First-principles data

[GGA-PBEsol] C1 Si1 Ta3 (Cmcm): volume = 14.0 Å3/atom
[MACE-MPA-0+D3(BJ) (machine-learned potential)] ordered InP₀.₈₇₅As₀.₁₂₅ (Fmm2): volume = 26.2 Å3/atom
[GGA-PBEsol] HgInPS (R3m): C44 = 21.67 GPa, Poisson's ratio (Hill) = 0.327, vL (polycrystal) = 3.927 km s⁻¹, transverse acoustic velocity vT in polycrystalline form = 1.990 km s⁻¹, Debye temperature from elastic constants = 226.0 K
[HSE06 hybrid DFT] Ag3Sn2Sb (P4/mmm), on the lattice of Cu3Sn2Sb (remark: doubtful): density of states N(E) averaged over approximately EF ± 0.2 eV = 0.281 states/eV per atom
[r2SCAN+rVV10] C₆H₁₈Cr₂N₁₂ (R-3), at 4 GPa: magnetic moment = 0.16 Bohr magnetons per atom
[HSE06 hybrid DFT] Co5Ti6 (Immm), on the lattice of Co5Al6: density of states N(E) averaged over approximately EF ± 0.4 eV = 0.666 states/eV per atom
[GGA-PBEsol] Be1 Hg1 S2 (R3m): E_f = -0.49 eV/atom
[rVV10] C₈H₅ClN₄ (P-1), +0.5% biaxial strain in the (001) plane: CBM effective mass = 1.86 m_0
[BLYP] Mn2IrO4 (Cmmm): density of states N(E) averaged over approximately EF ± 0.4 eV = 0.322 states/eV per atom, spin polarization near EF = 61.45 %, maximum local spin moment = 4.034 Bohr magnetons
[r2SCAN meta-GGA] O7 Sc2 Ti2 (Fd-3m), at 16 GPa: calculated VBM–CBM gap = 2.74 eV
[GAM] Co1 Fe1 La1 (Imma): density of states N(E) averaged over approximately EF ± 0.2 eV = 1.087 states/eV per atom, spin polarization near EF = -59.79 %, maximum local spin moment = 2.663 Bohr magnetons
[HSE06@PBE] ordered Al₀.₅Ga₁.₅O₃ (R3), +1% biaxial strain in the (0001) plane: calculated VBM–CBM gap = 4.92 eV; vs measured: Al0.5Ga1.5O3 (alloy, monoclinic beta, C2/m): band gap 5.15 eV (film, XPS energy loss onset)
[r2SCAN meta-GGA] Cd2 Ni1 Y3 (P-3m1), on the lattice of Y3PtCd2: density of states N(E) averaged over approximately EF ± 0.2 eV = 0.624 states/eV per atom
[CHGNet 0.3.0+D3(BJ) (machine-learned potential)] CO2 (P42/mnm): volume = 15.7 Å3/atom; vs measured: CO2 (Pa-3): volume 14.82 Å³/atom (150 K, diffraction)
[HSE06+BSE] alpha-Ga₂O₃ (R-3c): real part of the complex refractive index at 589 nm with excitonic effects = 2.007; vs measured: Ga2O3 (R-3c): refractive index 2.01 (film, 269 nm, at 633 nm, spectroscopic ellipsometry)
[MACE-MPA-0 (machine-learned potential)] Co4 Ti5 W1 (P4/mmm), at 4 GPa: C44 = 55.15 GPa, Poisson's ratio (Hill) = 0.378, vL (polycrystal) = 5.640 km s⁻¹, transverse acoustic velocity vT in polycrystalline form = 2.502 km s⁻¹, Debye temperature from elastic constants = 353.3 K
[HSE06+D3] O4 Ru1 (I-42m): C33 = 16.29 GPa, C44 = 6.99 GPa, Poisson's ratio (Hill) = 0.236
[GGA-PBEsol] Al1 Ge1 Mn2 Rh2 Ti2 (P-4m2): calculated VBM–CBM gap = 0.00 eV
[HLE17] Cl3 Cs1 Mn1 (Pm-3m), +3% biaxial strain in the (001) plane: magnetic moment = 0.00 Bohr magnetons per atom
[rVV10] C₂₀H₂₀F₆O₄PS₁₂ (P-1), at 6 GPa: calculated VBM–CBM gap = 0.00 eV
[r2SCAN meta-GGA] Si2 W1 (Pnma), -1.6% biaxial strain in the (001) plane: volume = 13.8 Å3/atom; vs measured: unstrained Si2 W1 (I4/mmm): volume 13.48 Å³/atom (diffraction)
[BEEF-vdW] Ge1 Pt7 Si6 (P4/mmm) (remark: doubtful: it includes the strain energy of another functional's geometry): E_f = -0.18 eV/atom
[HSE06 hybrid DFT] ordered AlGaS₂.₅Se₀.₅ (C2): CBM effective mass = 0.47 m_0
[GGA-PBEsol] MnPtBi2O8 (Cmmm): mass density = 8.805 g cm⁻³, mean NN distance = 1.976 angstrom, unit cell dimension a = 6.766 angstrom, unit-cell parameter b = 6.824 angstrom, unit-cell edge length c = 6.502 angstrom, avg. NN distance at the Mn site (6 neighbors) = 1.928 angstrom